crystal  symmetry  experiment  method  mean atomic volume [Å³ per atom]
CuGeAs₂  I4̄2d  -  HSE  21.5
CaB₂O₄  Cccm  CaB2O4 (Pccn): volume = 10.35 Å³/atom (diffraction)  r2SCAN+D3(BJ)  9.5
beta-NbH  -  -  PET-OMAD-S (machine-learned potential)  10.2
Al₃GaNi₄  P4/mmm  -  LDA  11.4